HSE06@PBE gives Hf3S4Se2 (C2/m, #12) a calculated electronic band gap of 1.5 eV. r2SCAN predicts that a neutral Ta vacancy in TaCoSb (F-43m) (24-atom cell) (remark: doubtful) has a mean density of states in a window of roughly ±0.4 eV centred on EF of 0.518 states/eV per atom. LDA predicts that a neutral O interstitial in SnGeO2 (P4/nmm) (32-atom cell, from the pure elements) (remark: doubtful: it includes the strain energy of another functional's geometry) has a formation energy of -2.5 eV. r2SCAN+D3(BJ) gives a neutral vacant nitrogen site (site 1 of 3) in GaAl5N6 (P31m, #157) (36-atom cell) a net spin magnetization integrated over the cell of 1 μ_B and a largest single-site spin moment (m_max) of 0.205 μ_B. PBEsol gives BeNi (110) (Pm-3m, #221) (3.7 Å film) a mean density of states in a window of roughly ±0.2 eV centred on EF of 0.394 states/eV per atom. PBEsol gives a neutral Li-on-Pb antisite in Li3Pb (Fm-3m) (32-atom cell, Pb-rich) a formation energy of 1.6 eV. PBE predicts that carbon at the nitrogen position (site 3 of 6) in InGa3Al2N6 (P3m1, #156) (1 in 18) (remark: doubtful: the moment doesn't fit the electron count, so bands are partly filled on this k-mesh) has a net spin magnetization integrated over the cell of 0.751 μ_B and a largest single-site spin moment (m_max) of 0.193 μ_B. HSEsol gives BiSbSe2Te (C2/m, #12) a calculated Eg (direct) of 0.528 eV. When BiSbSe2Te (alloy, R-3m) is measured, the band gap is 0.16 eV (300 K, onset of infrared transmittance).